| crystal | space group | system | theory | remark | result | experimental value |
|---|---|---|---|---|---|---|
| α-germanium telluride | R3m, no. 160 | -1.6% biaxial strain in the (10-10) plane | LDA | doubtful: the gap is so narrow that the bands may be crossed or inverted | calculated smallest direct gap 0.309 eV | - |
| ordered GaP₀.₆Sb₀.₄ | R3m, no. 160 | +1.6% uniaxial strain along [11-20] | GGA-PBEsol | without LO-TO splitting | top zone-centre optical mode 353 1/cm | - |
| KAgH2 | C2/m | - | GGA-PBEsol | - | average volume per atom 19 Å³ per atom | - |
| InN₆Sc₂Y₃ | Cmmm, no. 65 | - | PET-OMAD-S (machine-learned potential) | - | average volume per atom 13 Å³ per atom | - |
| GePV | P4/nmm, no. 129 | - | PBEsol+DMFT | - | calculated E_gap 0.0 eV | - |
| GeNbRu | P6̄m2, no. 187 | - | r²SCAN | - | lattice parameter a 4.270 Å; cell parameter along the c axis 2.916 Å; ρ_calc 9.615 g/cm3; ⟨dNN⟩ 2.598 Å | - |
| BGa₃P₃Sb | Amm2, no. 38 | - | r2SCAN+SOC | - | ΔHf -0.3 eV per atom | - |
| GeO₆Se₂ | P2₁/c, no. 14 | - | r²SCAN | - | average ε∞ 3.331; directionally averaged long-wavelength refractive index 1.825 | - |
| CoFe₂ | P3̄m1, no. 164 | -1.5% biaxial strain in the (0001) plane | PET-OMat-S (machine-learned potential) | - | energy relative to the unstrained structure 6.129 meV/atom; mean biaxial stress (tension positive) -5.788 GPa | - |
| tungsten trioxide | P2₁/c, no. 14 | +1.2% shear strain between [001] and [010] | HSE | - | min. optical phonon freq. at Γ (imag. as negative) 23.30 1/cm | - |
| CsFeGeKTe₄ | I222, no. 23 | - | LDA | - | ΔHf -0.4 eV per atom | - |
| AlTa₂W | Fm3̄m, no. 225 | - | PET-OMAD-S (machine-learned potential) | without LO-TO splitting | top zone-centre optical mode 312 1/cm | - |
| Sr2AgGa | P4/mmm | - | MS2 | - | calculated E_gap 0.0 eV | - |
| GeHf | Cmcm, no. 63 | - | AM05 | - | average volume per atom 18 Å³ per atom | - |
| H₆MgSr₂ | P3̄m1, no. 164 | - | DSH | - | calculated E_gap 4.4 eV | - |
| Ga₃P₃S₃Tl₂ | Pm, no. 6 | - | PET-OMAD-S+D3(BJ) (machine-learned potential) | - | ΔHf -0.3 eV per atom | - |
| VSe | P-6m2 | - | PBEsol+SOC | - | average volume per atom 15 Å³ per atom | VSe (P63/mmc): volume 16.59 Å³/atom (diffraction) |
| CaH₄NaRb | I4mm, no. 107 | - | PET-MAD-S 1.6 (machine-learned potential) | - | ΔHf -0.3 eV per atom | - |
| AlCa₂O₆Ta | Fm3̄m, no. 225 | - | MACE-MPA-0 (machine-learned potential) | - | Poisson's ratio from the Hill-averaged bulk and shear moduli 0.268; aggregate compressional wave velocity VP 7.334 km/s; vt (polycrystal) 4.129 km/s; θD from elastic constants 604.0 K | - |
| Al₅TaTiZr | P4/mmm, no. 123 | - | r²SCAN | - | average DOS within approximately ±0.2 eV of the Fermi level 0.383 states/eV per atom | - |
| tantalum nitride | P6̄2m, no. 189 | +1.6% biaxial strain in the (0001) plane | GGA-PBEsol | - | average volume per atom 11 Å³ per atom | unstrained TaN (P-62m): volume 11.34 Å³/atom (diffraction) |
| CuAu-ordered copper aluminum diselenide | - | - | LDA | - | average volume per atom 21 Å³ per atom | CuAlSe2 (I-42d): volume 21.54 Å³/atom (diffraction) |
| BaLaO₆SrTa | R3, no. 146 | - | GGA-PBEsol | - | electron band mass 0.82 m₀ | - |
| CNNb₂Ta₂ | Pm, no. 6 | on the lattice of Ta2V2CN | r²SCAN | - | ⟨dNN⟩ 2.105 Å; average distance from the Nb site to its 3 nearest neighbors 2.116 Å | - |